DFT (PBEsol) predicts that Sr2CoPtO6 (I4/m) has a transverse speed of sound in a polycrystal of 2.620 km/s and an elastic Debye temperature of 386.0 K. SevenNet-0 (machine-learned potential) gives a neutral vacant Se site (VSe) (site 3 of 4) in TiPt₃Se₈ (P3̄m1, #164) (36-atom cell, chemical potentials of the pure elements) (remark: doubtful: it includes the strain energy of another functional's geometry) a formation energy of 1.69 eV. HISS predicts that a free-standing 2D crystal of TaSeTe (P3m1, #156) (4-layer) has a density of states within about 0.2 eV of the Fermi level of 0.516 states/eV per atom. SOGGA11 predicts that Cd4S3Se (Pmmm) has a formation energy of -0.55 eV per atom. DFT (PBEsol) predicts that the (110) face of MnFe₃CoNi (P4mm, #99) (6.9 Å thick film) (remark: doubtful: the run may have ended in a false, metastable or unconverged electronic or spin state) has a surface energy of 3.11 J/m². HISS predicts that kusachiite (Bi₂CuO₄) (remark: not the ground state) has a calculated widest gap near the Fermi level of 3.269 eV, a calculated gap between filled and empty levels of 3.269 eV and a largest spin moment on one atom of 0.741 μB. In the lab, it shows a band gap of 1.8 eV (p-type) and an ordered moment of 0.93 μB (for Cu, 1.5 K, neutron powder diffraction). DFT-LDA predicts that a substitutional P impurity at the S site (PS) (site 1 of 7) in Hf₃ZrS₇Se (P3m1, #156) (1/28 substitution) (remark: doubtful) has a net spin moment of the cell of 0.000 μB and a largest spin moment on one atom of 0.000 μB. SOGGA predicts that Ti₄SiN₃ (P6₃/mmc, #194) has an elastic constant C33 of 420.7 GPa, an elastic constant C44 of 186.8 GPa and a Poisson's ratio (Hill average) of 0.235.